DFT results

TaSnSe4 in C2/m, sheet, 1 layer; r2SCAN+D3(BJ); formation energy -0.55 eV per atom
Zr6Sc2Si in Immm; PBEsol; formation energy -0.17 eV per atom
Rb2WClI3Br2 in Cm; mBEEF; formation energy -1.06 eV per atom
TaMoRu5Co in I4mm; PBEsol; formation energy -0.10 eV per atom
Rb<sub>2</sub>LiDyBr<sub>6</sub> in P4/mmm; PBEsol; formation energy -1.86 eV per atom
Cs2Hg2Br2ICl3 in Pm; LDA (remark: doubtful: it includes the strain energy of another functional's geometry); formation energy -1.28 eV per atom
CoNi<sub>5</sub>Al<sub>9</sub> in R3; PET-OMat-S (machine-learned potential); formation energy -0.59 eV per atom
MgYRh in Pnma; r2SCAN+SOC; formation energy -0.67 eV per atom
Y2MnSe4 in Fd-3m; r2SCAN (remark: doubtful: it includes the strain energy of another functional's geometry); formation energy -1.83 eV per atom
Al4AsSb3 in I-42m; PBEsol; formation energy -0.18 eV per atom
nickel(II) pyrovanadate (Ni<sub>2</sub>V<sub>2</sub>O<sub>7</sub>) in C2/m; r2SCAN; formation energy -2.03 eV per atom
Ca4MgTe3S2 in Imm2; HSE06 (remark: doubtful: it includes the strain energy of another functional's geometry); formation energy -1.78 eV per atom
Ca<sub>3</sub>MgMo<sub>4</sub>O<sub>16</sub> in C2; r2SCAN; formation energy -2.66 eV per atom
Ag<sub>4</sub>Al<sub>3</sub> in R-3m; PET-OMat-S (machine-learned potential); formation energy -0.03 eV per atom
La<sub>2</sub>Pd<sub>2</sub>Cu in Immm; r2SCAN; formation energy -0.63 eV per atom
Ca<sub>6</sub>SO<sub>2</sub>Cl<sub>6</sub> in P-31m; rev-vdW-DF2 (remark: doubtful: it includes the strain energy of another functional's geometry); formation energy -2.61 eV per atom
CoRuCu<sub>10</sub> in Cm; PBEsol; formation energy 0.13 eV per atom
Cd4Hg6Se4Te5S in Pm; r2SCAN; formation energy -0.38 eV per atom
Zr<sub>2</sub>Zn<sub>3</sub> in Fdd2; r2SCAN+SOC (remark: doubtful: it includes the strain energy of another functional's geometry); formation energy -0.29 eV per atom
YbPb in P4/mmm; HSE06 (remark: doubtful: it includes the strain energy of another functional's geometry); formation energy -0.53 eV per atom; vs experiment: formation enthalpy -130 kJ/mol (300 K, direct synthesis calorimetry)
BiAlO<sub>3</sub> in Pnma; PBEsol; formation energy -2.20 eV per atom
Cr<sub>3</sub>OsS<sub>4</sub> in P-1; r2SCAN+rVV10 (remark: doubtful: it includes the strain energy of another functional's geometry); formation energy -0.41 eV per atom
AuAg2Sn4 in C2/m; PBEsol; formation energy -0.09 eV per atom
ordered Ta<sub>0.75</sub>Nb<sub>0.25</sub>Co<sub>2</sub>Ga in Pm-3m; WC (remark: doubtful: it includes the strain energy of another functional's geometry); formation energy -0.37 eV per atom
Co3Ni3Cu10 in Cmmm; rMS-RPBEl (remark: doubtful: it includes the strain energy of another functional's geometry); formation energy 0.09 eV per atom
Ti<sub>2</sub>NbRh<sub>3</sub> in P4/mmm; rMS-RPBEl (remark: doubtful: it includes the strain energy of another functional's geometry); formation energy -0.69 eV per atom
La8Al2Sb2SeS3 in C2/m; MACE-MPA-0 (machine-learned potential); formation energy -1.36 eV per atom
ScTeSe in Cmcm; LDA (remark: doubtful: it includes the strain energy of another functional's geometry); formation energy -1.22 eV per atom
HfRe<sub>2</sub>S<sub>3</sub>Se<sub>2</sub>Te in Cm; vdW-DF2 (remark: doubtful: it includes the strain energy of another functional's geometry); formation energy -0.54 eV per atom
BaCu<sub>2</sub>HfSe<sub>4</sub> in I222; r2SCAN+SOC (remark: doubtful: it includes the strain energy of another functional's geometry); formation energy -1.16 eV per atom
ordered Ca<sub>3</sub>Sn<sub>0.5</sub>Si<sub>0.5</sub>O in Pmma; SevenNet-l3i5+D3(BJ) (machine-learned potential); formation energy -1.66 eV per atom
Ag<sub>2</sub>Cu<sub>7</sub>Al<sub>3</sub> in Imm2; r2SCAN+D3(BJ)-ATM; formation energy -0.11 eV per atom